Crystal, Space group, Case, measured, Method, Result
SrZnFe(PO4)2, P-1, temperature: 300, -, Boltzmann equation in the hybrid HSE06, average phonon broadening relative to mode frequency at 300 K from the BTE with the HSE06 hybrid functional 3.08 %; HSE06 BTE fraction of phonon thermal conductivity arising from intermode tunneling at 300 K 18.37 %
alpha-gallium(III) oxide, R-3c, -, -, "AMSET without the carriers' screening of phonons (r2SCAN's bands fitted to HSE06's, with spin-orbit coupling)", hole mobility at 600 K (AMSET) 2 cm²/Vs; peak thermoelectric power factor (PF) for holes calculated with AMSET at 600 K 7.8 μW/(cm K²); AMSET-predicted Seebeck coefficient α at nh = 10¹⁹ cm⁻³ and T = 600 K 567 μV K⁻¹; p-type zT_max at 600 K for an assumed κ_lat 0.40; AMSET-calculated p-type mobility at 600 K along the axis with the second-highest mobility 2 cm²/Vs; intrinsic hole–polar-phonon scattering rate at 600 K 335.7 per ps
Ta8Mo, I4/mmm, -, -, r²SCAN, cell volume per atom 18 Å³ per atom
ZrMo3N4, Pm-3m, -, -, r²SCAN, cell volume per atom 11 Å³ per atom
Cr3Rh7, Amm2, -, -, r²SCAN, theoretical density 10.78 g/cm3; decomposition energy ΔEd (compound minus competing phases) 51 meV atom⁻¹; crystal binding energy relative to isolated atoms 4.96 eV per atom; density of states at the Fermi energy 0.91 per eV per atom
FeCo6Al5, P-3m1, -, -, r²SCAN, theoretical density 6.62 g/cm3; decomposition energy ΔEd (compound minus competing phases) 20 meV atom⁻¹; crystal binding energy relative to isolated atoms 4.72 eV per atom; density of states at the Fermi energy 0.35 per eV per atom
Tl5Sb10As3S22, P1, -, -, DD-r2SCANH with spin-orbit coupling, calculated band gap 2.2 eV
Ba8SrB6N12, Pm-3m, -, -, "HSE06, with r2SCAN's spin-orbit correction", calculated photodiode Eg 3.15 eV
CuHg2AlS4, I-4, temperature: 300, -, GGA-PBEsol, "c-axis lattice thermal conductivity at 300 K (BTE, PBEsol) 1.16 W/(m·K)"
CaPt4In6, I-42m, -, -, "the bands' velocities (r2SCAN, with PBEsol's spin-orbit correction)", "bare plasma frequency from the r2SCAN functional, after any correction for spin-orbit effects 2.35 eV"
Ho5SiS5, Cm, -, -, r²SCAN, cell volume per atom 23 Å³ per atom
SrGa2Ge2O8, P21/c, -, -, r²SCAN, "mean free path above which phonons carry half of the heat at 300 K (Boltzmann transport, r²SCAN) 32.5 nm; Γ_4ph/Γ_total of heat-carrying phonons at 300 K (r2SCAN, BTE) 13.1 %"
Y5As4S, Immm, -, -, r²SCAN, theoretical density 5.37 g/cm3; decomposition energy ΔEd (compound minus competing phases) 5 meV atom⁻¹; crystal binding energy relative to isolated atoms 5.44 eV per atom; density of states at the Fermi energy 0.18 per eV per atom
GaSiTe, R-3m, -, -, DD-r2SCANH with spin-orbit coupling, "bandgap difference (lowest direct − fundamental, DD-r2SCANH) 0.34 eV"
L21 TbCu2In, -, -, -, r2SCAN+rVV10, energy width of the hyperbolic regime 0.00 eV; C* (CIE L*C*h) 7; CIE 1976 lightness (L*) 75; red–green coordinate a* -5; colour coordinate b* 4; minimum plasma frequency over polarization directions 4.95 eV
TaMoC, C2/m, (001) face, -, r²SCAN, surface energy 2.4 J m⁻²
ordered Ga0.125Al0.875P, F-43m, -, -, HSE06, calculated band gap 2.3 eV
Cs2P2S6, Immm, -, -, r2SCAN+rVV10, shear modulus of elasticity 7 GPa; Young's modulus 17 GPa
Nb2VC2, R-3m, -, -, r²SCAN, shear modulus of elasticity 143 GPa; Young's modulus 360 GPa
BaGeTeO6, P312, -, -, r2SCAN+rVV10, E_form -2.0 eV per atom
Ru3Sn7, Im-3m, -, "band gap = 0 eV (metallic, no gap)", r²SCAN, calculated band gap 0.0 eV
CuTaO3, C2/m, -, -, Slack's formula on r2SCAN+U's elastic constants, κ_lat at 300 K from Slack's equation 1.3 W/(m·K)
MgBe2P2, P-3m1, -, -, r2SCAN+rVV10, E_form -0.6 eV per atom
Cs2V5O13, I4mm, -, -, derived from displacements and Berry phases for the dielectric response (r2SCAN+U), lowest polar phonon frequency 35 cm-1